Computed values

When beta-Ag2HgI4 (-1.2% equibiaxial strain in (001)) is calculated with GGA-PBEsol, the strain perpendicular to the (001) plane is 1.558 %. When an atomically thin sheet of BiSbSe3 (+2% uniaxial strain along the shortest lattice vector, other dimensions fixed) is calculated with GGA-PBEsol, the ionisation energy is 5.66 eV. We ran GGA-PBE on rammelsbergite (NiAs2) (Pnnm) and found that its D_calc is 6.907 g/cm^3, its mean NN distance is 2.366 Å, its a-axis lattice constant is 4.792 Å, its unit cell dimension b is 5.836 Å, its unit-cell parameter c is 3.585 Å and its ⟨dNN⟩ (Ni site, 6-fold coordination) is 2.393 Å. When it is measured, the density is 7.09 g/cm³ (marcasite, 298 K) and a = 4.758, b = 5.795, c = 3.544 Å (on the paper's own axes). We ran GGA-PBEsol on Li2HgSiTe4 (I-42m) and found that its bulk modulus B0 is 30 GPa. We ran GGA-PBEsol on MoReS2Te2 (Imm2) (under biaxial strain of +2% in the (001) plane, other dimensions fixed) (remark: doubtful) and found that its electronic density of states near the Fermi level (within about 0.4 eV) is 0.408 states/eV per atom. We ran WC on SrZrO3 (R3m) and found that its calculated band gap is 3.32 eV. When β-SiC is calculated with GGA-PBEsol, the bulk modulus B0 is 221 GPa. Measurements on SiC (F-43m) find a bulk modulus of 224 GPa (β (cubic)). We ran GGA-PBEsol on ordered Si0.625Ge0.375 (P-43m) (-3% equibiaxial strain in (110)) and found that its total energy per atom referenced to zero strain is 23.03 meV atom⁻¹ and its direction-averaged in-plane stress σip (positive for tension) is -5.747 GPa. We ran GGA-PBEsol on LaLuAl2O6 (lanthanum lutetium aluminum oxide) (I-42m) (under biaxial strain of +2% in the (001) plane, other dimensions fixed) and found that its directional harmonic mean hole mass ⟨1/mh*⟩⁻¹ is 1.082 m0, its total energy per atom referenced to zero strain is 10.21 meV atom⁻¹ and its direction-averaged in-plane stress σip (positive for tension) is 7.966 GPa. We ran GGA-PBE on Cs2AuMnCl6 (cesium gold manganese chloride) (P-3m1) (at a pressure of 8 GPa) and found that its change in cell volume is -23.89 %. We ran r2SCAN+rVV10 on L21 TmAg2In and found that its electronic density of states near the Fermi level (within about 0.2 eV) is 2.307 states/eV per atom, its ⟨vF⟩ is 1.481 10⁵ m/s, its spin polarization near EF is -83.68 % and its maximum spin magnetic moment on a single atom is 1.562 Bohr magnetons. We ran LDA on graphite (C) (P63/mmc) (+1% biaxial strain in the (0001) plane) and found that its cell volume per atom is 8.7 A^3/atom. Measurements on unstrained C (P63/mmc) find a volume of 8.82 Å³/atom (diffraction). We ran GGA-PBEsol on CuSeO4 (Cmcm) (+0.75% uniaxial strain along [100]) and found that its a-axis lattice constant is 5.537 Å, its unit cell dimension b is 8.013 Å, its unit-cell parameter c is 6.465 Å, its D_calc is 4.782 g/cm^3, its mean NN distance is 1.721 Å and its shortest center-to-vertex distance in the O coordination polyhedron is 1.662 Å. When CsCl-type ThAs is calculated with PBEsol+SOC, the cell volume per atom is 23.4 A^3/atom. In the lab, ThAs (Fm-3m) shows a volume of 26.62 Å³/atom (diffraction). We ran r²SCAN on Rb2ThF6 (rubidium thorium fluoride) (P-62m) and found that its cell volume per atom is 17.3 A^3/atom. Experiment gives it a volume of 17.29 Å³/atom (diffraction). When Y6CoBr10 (yttrium cobalt bromide) (P-1) (uniaxial [100] strain of -3%, laterally clamped) is calculated with GGA-PBEsol, the mean NN distance is 2.727 Å, the shortest center-to-vertex distance in the Co coordination polyhedron is 2.503 Å and the maximum first-shell Co–neighbour separation r_max is 2.616 Å.